Computed values

rhombohedral RbCO₃ [R3̄c, rhombohedral], -3.6% biaxial strain in the (11-20) plane | DFT-r2SCAN | energy relative to the unstrained structure 3.447 meV atom⁻¹ | direction-averaged in-plane stress σip (positive for tension) -0.781 GPa
Ca2FeO3 [Immm] | r2SCAN-L | density of electronic states g(E) within roughly 0.2 eV on either side of the Fermi level 0.367 states/eV per atom | spin polarisation near the Fermi level -71.04 %
tetragonal Al₆P₃As₂Sb [P4̄m2, tetragonal] | PET-MAD-S 1.6 (machine-learned potential) | volume per atom 22.7 Å3/atom
tetragonal Ir₂CuZn [P4mm, tetragonal], +1.5% uniaxial strain along [100] | r2SCAN+rVV10 | volume per atom 13.3 Å3/atom
orthorhombic Ru₂NiAl₃ [Cmmm, orthorhombic] | DFT (LDA) (remark: without LO-TO splitting) | highest optical phonon frequency at Γ 419 1/cm
trigonal ordered Hf₀.₂₅Zr₀.₇₅S₀.₇₅Se₁.₂₅ [P3m1, trigonal] | rVV10 | E_form -1.45 eV atom⁻¹
cubic Cs₂ZnPbCl₆ [Fm3̄m, cubic] | DFT-PBEsol | harmonic average of the effective mass of holes over crystal directions 0.615 m₀ | Hill-averaged shear modulus GH 12.94 GPa | VRH Young's modulus 34.32 GPa | c11 56.92 GPa | c12 20.83 GPa
cubic TiTaCu₂ [Fm3̄m, cubic] | DFT (LDA) | volume per atom 13.9 Å3/atom
Pt2Si [P-62m] | DFT-r2SCAN | E_form -0.65 eV atom⁻¹ [measured: Pt2Si (I4/mmm): formation enthalpy -190 kJ/mol (298.15 K, calorimetry)]
tetragonal ordered InSb₀.₅P₀.₅ [P4̄m2, tetragonal] | DFT-r2SCAN | average lattice thermal conductivity at room temperature 15.21 W m-1 K-1 | phonon thermal conductivity κph in the plane normal to c at room temperature 16.10 W m-1 K-1 | κph ∥ c at room temperature 13.42 W m-1 K-1 | average κL at room temperature (isotopically pure) 15.28 W m-1 K-1
2H-copper aluminum oxide [P6₃/mmc, hexagonal] | DD-r2SCANH | calculated bandgap energy 3.83 eV
Sc3PdN [I4/mcm] | DFT-HSE06 | density of electronic states g(E) within roughly 0.2 eV on either side of the Fermi level 0.721 states/eV per atom
RaIn2Br6 [R3] | rev-vdW-DF2 | electron band mass 1.00 m₀
L12 Mn₃Ge [Pm3̄m, cubic], -1% biaxial strain in the (001) plane | DFT-r2SCAN | crystallographic density Dx 7.366 g cm⁻³ | nearest-neighbor distance averaged over all atoms 2.648 Å | min. Ge–1NN distance 2.648 Å | largest Ge–ligand distance in the first coordination shell 2.673 Å | out-of-plane strain ε⊥ for the (001) orientation 0.892 %
ZrNbCN [P4/mmm] | DFT-PBEsol | Debye temperature from elastic constants 723.7 K
rhombohedral SrZrN₂ [R3̄m, rhombohedral] | PET-OMAD-S (machine-learned potential) | bulk modulus K 153 GPa